DFT results

| compound | space group | case | method | remark | result | experiment |
|---|---|---|---|---|---|---|
| titanium niobium molybdenum nitride TiNb2MoN4 | P-3m1 | ε_biax = -1.5% in the (0001) plane | DFT (PBEsol) | - | cell parameter a 2.853 Å; c-axis lattice parameter 11.27 Å; mass density 8.059 g cm⁻³; average nearest-neighbor distance ⟨dNN⟩ 2.161 Å; shortest Nb–neighbor distance in the first coordination shell 2.179 Å; longest Nb bond length in the first coordination shell 2.181 Å | - |
| palladium cobalt fluoride PdCo2F6 | Cmce | - | r2SCAN meta-GGA | - | maximum site-projected spin moment 2.750 Bohr magnetons | - |
| beryllium tantalum vanadium phosphide Be2TaVP2 | P-6m2 | - | MACE-MPA-0 (machine-learned potential) | doubtful: it relaxed to a cell whose proportions differ from the given one's by over 8% | lowest optical phonon frequency at Γ (imaginary shown as negative) 159.3 1/cm | - |
| 3C-SiC | F-43m | -0.5% uniaxial strain along [001] | PBE+D3(BJ) | - | directional harmonic mean hole mass ⟨1/mh*⟩⁻¹ 0.496 m₀; strain energy Es 0.327 meV per atom; longitudinal stress in uniaxial tension (+) or compression (−) -1.591 GPa | unstrained SiC (3C, F-43m): hole mass = 0.45 m_e |
| monoclinic ZrO2 | P21/c | -0.75% uniaxial strain along [010] | DFT (PBEsol) | - | calculated Eg^dir 3.650 eV | unstrained ZrO2 (monoclinic, P21/c): smallest direct gap = 5.3 eV (electron energy loss spectroscopy) |
| titanium tantalum carbide TiTaC2 | Pmmn | ε_[100] = +0.8%, uniaxial | r2SCAN meta-GGA | - | calculated electronic band gap 0.00 eV | - |
| tungsten molybdenum oxide W3MoO12 | P4 | ε_biax = -0.75% in the (001) plane | MACE-MPA-0 (machine-learned potential) | - | lowest optical phonon frequency at Γ (imaginary shown as negative) -74.70 1/cm | - |
| ZrSnS4 | P-4m2 | at 2 GPa | DFT (PBEsol) | doubtful | density of states N(E) averaged over approximately EF ± 0.2 eV 0.108 states/eV per atom | - |
| Ga4Se3S | P3m1 | - | DFT-LDA | - | average electron effective mass 0.14 m₀ | - |
| GeTe | Pnma | - | DFT (PBE) | - | cell parameter a 12.13 Å; lattice constant b 4.239 Å; c-axis lattice parameter 4.311 Å; mass density 6.000 g cm⁻³; average nearest-neighbor distance ⟨dNN⟩ 2.889 Å | GeTe (R3m): density = 6.14 g/cm³ |
| In2Ga8As5Sb5 | Cm | -2% biaxial strain in the (001) plane | DFT (PBEsol) | - | mean atomic volume 26.0 Å³ per atom | - |
| Si2CGe | R3m | ε_[11-20] = +1.5%, uniaxial | DFT (PBE) | - | cell parameter a 3.458 Å; c-axis lattice parameter 17.82 Å; mass density 3.771 g cm⁻³; average nearest-neighbor distance ⟨dNN⟩ 2.044 Å; shortest C–neighbor distance in the first coordination shell 1.914 Å; longest C bond length in the first coordination shell 2.082 Å | - |